First-principles data

We ran mTASK on a Cd substitutional on Cu in chalcopyrite CuBSe2 (1/10 substitution) and found that its calculated width of the largest electronic gap close to EF is 2.235 eV and its calculated highest occupied to lowest unoccupied eigenvalue gap is 0.000 eV.

We ran r2SCAN on a Ti substitutional on Si in akimotoite (MgSiO3) in R-3, No. 148 (1/14 substitution) and found that its calculated width of the largest electronic gap close to EF is 4.285 eV and its calculated highest occupied to lowest unoccupied eigenvalue gap is 4.285 eV. As measured, undoped MgSiO3 (enstatite, Pbca) has a band gap of 8.8 eV (300 K, normal-incidence specular reflectance).

When ordered Cd0.6Zn0.4Se0.2Te0.8 in R3m, No. 160 is calculated with HSE06, the calculated width of the largest electronic gap close to EF is 1.358 eV and the calculated highest occupied to lowest unoccupied eigenvalue gap is 1.358 eV.

When Bi substituting for Se in Zn3S2Se in P-4m2 (1 in 8) is calculated with DD-RSH-CAM (remark: doubtful), the calculated width of the largest electronic gap close to EF is 0.824 eV and the M_tot per cell is 1 μB.

When a neutral missing Te atom (next to 3 Cd and 1 Hg) in ordered Cd0.6Hg0.4Te in Cm, No. 8 (30-atom simulation cell) is calculated with HSE06, the calculated width of the largest electronic gap close to EF is 1.097 eV and the calculated highest occupied to lowest unoccupied eigenvalue gap is 1.097 eV.

When a Pt substitutional on Ni in NiC2N2S2 in C2/m, No. 12 (1/4 substitution) is calculated with LDA (remark: doubtful), the calculated width of the largest electronic gap close to EF is 1.107 eV. Experimentally, undoped NiC2N2S2 (C2/m) has a band gap of 2.5 eV (powder, diffuse reflectance).

We ran HSE06 on a Ge substitutional on Al (site 3 of 4) in ordered Ga0.2Al0.8P0.4As0.6 in Cm, No. 8 (1/12 substitution) and found that its calculated width of the largest electronic gap close to EF is 1.791 eV and its calculated highest occupied to lowest unoccupied eigenvalue gap is 0.000 eV.

We ran HSE06+D3 on HfSn4Se10 in P-3m1 and found that its calculated width of the largest electronic gap close to EF is 1.232 eV and its calculated highest occupied to lowest unoccupied eigenvalue gap is 1.232 eV.

We ran HSE06 on a neutral missing H atom in Ba8Sb4OH2 in I4/mmm, No. 139 (30-atom simulation cell) and found that its calculated width of the largest electronic gap close to EF is 0.527 eV, its calculated highest occupied to lowest unoccupied eigenvalue gap is 0.470 eV, its M_tot per cell is 1 μB and its maximum site-projected spin moment is 0.088 μB.

When a Cd substitutional on Y (site 2 of 2) in CaY2ZrO6 in R3, No. 146 (1/8 substitution) is calculated with r2SCAN, the calculated width of the largest electronic gap close to EF is 4.721 eV and the calculated highest occupied to lowest unoccupied eigenvalue gap is 0.000 eV.

We ran vdW-DF on SrSnGeO5 in C2/c, No. 15 and found that its calculated width of the largest electronic gap close to EF is 2.657 eV and its calculated highest occupied to lowest unoccupied eigenvalue gap is 2.657 eV.

We ran WC on Ge substituting for V in AlVO4 in C2/m (1 in 6) and found that its calculated width of the largest electronic gap close to EF is 1.600 eV and its calculated highest occupied to lowest unoccupied eigenvalue gap is 0.337 eV.

When a Br substitutional on O (site 3 of 4) in CaAl2O4 in P21/m, No. 11 (1/16 substitution) is calculated with RS-DDH, the calculated width of the largest electronic gap close to EF is 5.053 eV, the calculated highest occupied to lowest unoccupied eigenvalue gap is 2.438 eV, the M_tot per cell is 1 μB and the maximum site-projected spin moment is 0.108 μB.

When a sheet of Sn4GeS5Se5 is calculated with r2SCAN+rVV10, the calculated width of the largest electronic gap close to EF is 0.973 eV and the calculated highest occupied to lowest unoccupied eigenvalue gap is 0.973 eV.

We ran B3LYP on Ba3In2O4S2 in I4/mmm, No. 139 and found that its calculated width of the largest electronic gap close to EF is 1.625 eV and its calculated highest occupied to lowest unoccupied eigenvalue gap is 1.625 eV.

When a neutral missing Te atom in Cd2ZnS2Te in Cm, No. 8 (36-atom simulation cell) is calculated with r2SCAN, the calculated width of the largest electronic gap close to EF is 1.413 eV and the calculated highest occupied to lowest unoccupied eigenvalue gap is 1.413 eV.

When Cu2ZnO4 in C2/c, No. 15 is calculated with HSE06, the calculated width of the largest electronic gap close to EF is 1.926 eV and the calculated highest occupied to lowest unoccupied eigenvalue gap is 1.926 eV.

We ran r2SCAN+D3(BJ) on a neutral Te vacancy (site 3 of 3) in Ga8Te3Se4S in Pm (32-atom cell) and found that its calculated width of the largest electronic gap close to EF is 0.496 eV and its calculated highest occupied to lowest unoccupied eigenvalue gap is 0.496 eV.

We ran MGGAC on TiN3Cl3 in P-1, No. 2 and found that its calculated width of the largest electronic gap close to EF is 2.778 eV and its calculated highest occupied to lowest unoccupied eigenvalue gap is 2.778 eV.

We ran HSE06 on Mg substituting for Hf in HfSe3 in P21/m (25% Mg) and found that its calculated width of the largest electronic gap close to EF is 0.923 eV and its calculated highest occupied to lowest unoccupied eigenvalue gap is 0.923 eV. In experiments on undoped HfSe3 (ZrSe3 type, P21/m), the optical gap is 1.02 eV (diffuse reflectance spectroscopy).

When ordered CdS0.75Se0.25 in C2/m, No. 12 is calculated with HSE06, the calculated width of the largest electronic gap close to EF is 0.780 eV and the calculated highest occupied to lowest unoccupied eigenvalue gap is 0.780 eV.

We ran r2SCAN+D3(BJ)-ATM on a Zn substitutional on N in CuBC4N4 in P-43m, No. 215 (1/16 substitution) (remark: doubtful) and found that its calculated width of the largest electronic gap close to EF is 0.908 eV.

We ran WC on an Y substitutional on Lu in Lu2MoO6 in I-42m, No. 121 (1/8 substitution) and found that its calculated width of the largest electronic gap close to EF is 3.485 eV and its calculated highest occupied to lowest unoccupied eigenvalue gap is 3.485 eV.

We ran HISS on a neutral Mg interstitial in MgAuF5 in P-1 (28-atom cell) (remark: doubtful) and found that its calculated width of the largest electronic gap close to EF is 2.878 eV.

When a neutral Cd-on-Zn antisite defect (next to 4 S) in Cd4Zn2S5Te in P3m1, No. 156 (36-atom simulation cell) is calculated with OFR2, the calculated width of the largest electronic gap close to EF is 0.419 eV and the calculated highest occupied to lowest unoccupied eigenvalue gap is 0.419 eV.

We ran PBEsol on a Ru substitutional on Ta in M'-YTaO4 in P2/c, No. 13 (1/4 substitution) (remark: doubtful) and found that its calculated width of the largest electronic gap close to EF is 1.035 eV. In experiments on YTaO4 (P2/c), the optical gap is 5.1 eV (at an unstated temperature, from absorption and luminescence, on a powder).

When a Bi substitutional on P in CdGeP2 chalcopyrite (1/16 substitution) is calculated with vdW-DF, the calculated width of the largest electronic gap close to EF is 0.632 eV and the calculated highest occupied to lowest unoccupied eigenvalue gap is 0.632 eV. As measured, undoped CdGeP2 (I-42d) has a band gap of 1.8 eV.

We ran DD-RSH-CAM on a neutral missing O atom (next to 1 In) in Ba2InO3Br in P4/nmm, No. 129 (28-atom simulation cell) and found that its calculated width of the largest electronic gap close to EF is 1.985 eV and its calculated highest occupied to lowest unoccupied eigenvalue gap is 1.985 eV.

When an O substitutional on N (next to 1 In and 5 Sc) in Sc4InGaN6 in Pm, No. 6 (1/12 substitution) is calculated with HSE06, the calculated width of the largest electronic gap close to EF is 1.960 eV and the calculated highest occupied to lowest unoccupied eigenvalue gap is 0.000 eV.

When a Sn substitutional on Ag in chalcopyrite AgGaSe2 (1/8 substitution) is calculated with HSE06, the calculated width of the largest electronic gap close to EF is 0.589 eV and the calculated highest occupied to lowest unoccupied eigenvalue gap is 0.000 eV. In experiments on undoped AgGaSe2 (I-42d), the band gap is 1.76 eV (powder, room-temperature reflectance).

When perovskite KZnF3 is calculated with LDA, the calculated width of the largest electronic gap close to EF is 3.550 eV and the calculated highest occupied to lowest unoccupied eigenvalue gap is 3.550 eV.

We ran HSE06 on an Y substitutional on Hf in half-Heusler HfRhAs in F-43m, No. 216 (1/8 substitution) and found that its calculated width of the largest electronic gap close to EF is 0.951 eV and its calculated highest occupied to lowest unoccupied eigenvalue gap is 0.000 eV.